First-principles data

According to MACE-MPA-0 (machine-learned potential), PtPd5Ni6 (Pmm2) has a lowest optical phonon at the zone centre (negative if imaginary) of 24.17 cm⁻¹.
According to SCAN, HfZrMo₄O₁₆ (C2) (+1% biaxial strain in the (001) plane) has a median energy of the optical transitions of 6.893 eV.
At the vdW-DF2 level, OCl2 (I41/amd) (at 2 GPa) shows a hole mass (harmonic mean over directions) of 1.556 m_e.
According to PET-OMat-S (machine-learned potential), MgSn₂Se₃ (Immm) has a volume of 25.8 Å³ per atom.
At the SevenNet-0 (machine-learned potential) level, Sr2Ti2Sb2OF2 (I4/mmm) shows a volume of 20.0 Å³ per atom.
According to DFT-PBEsol, Fe₂PdNi₅ (Pmmm) has a density of states within about 0.2 eV of the Fermi level of 0.769 states/eV per atom, a spin polarisation near the Fermi level of -61.09 % and a largest spin moment on one atom of 2.915 μB.
According to DFT (LDA), Ba₂Bi₂O₅ (P2₁/c) has an electron effective mass of 0.58 electron masses.
At the SevenNet-0 (machine-learned potential) level, B₂Al₂NP₃ (P3m1) (remark: without LO-TO splitting) shows a highest zone-center phonon of 801 cm⁻¹.
According to r2SCAN+SOC, zinc metatitanate (Pnma) has a volume of 9.9 Å³ per atom.
According to N12, ZrSeS (P-4m2) (+0.5% uniaxial strain along [100]) has a volume of 24.0 Å³ per atom.
According to DFT-PBEsol, InMn₂Rh₃ (P4/mmm) (-0.8% uniaxial strain along [001]) has a density of states within about 0.2 eV of the Fermi level of 0.620 states/eV per atom, a spin polarisation near the Fermi level of 76.12 %, a largest spin moment on one atom of 3.420 μB, a magnetocrystalline anisotropy (positive for an easy axis) of 0.078 meV/atom, a magnetocrystalline anisotropy per volume (positive for an easy axis) of 0.880 MJ/m³ and an orbital moment of the most magnetic element of 0.028 μB.
At the DFT (LDA) level, ZnTiH₆ (R3̄m) shows a theoretical band gap of 0.00 eV.
According to rSCAN, stannous sulfide (P2₁/m) has an electron effective mass of 0.21 electron masses. In the lab, SnS (orthorhombic, Pnma) shows an electron mass of 0.45 m_e (density-of-states).
According to rVV10, C₁₀H₂I₂O₂S₂ (P2₁/c) (at 6 GPa) has a volume of 12.9 Å³ per atom. In experiments on C10H2I2O2S2 (P21/c) at ambient pressure, the volume is 16.37 Å³/atom (93 K, diffraction).
At the r2SCAN+SOC level, W₃In (P4/mmm) shows a volume of 17.1 Å³ per atom.
At the HSE06@PBE level, B₂PAs (P3m1) (-2.4% biaxial strain in the (0001) plane) shows a theoretical smallest direct gap of 3.187 eV.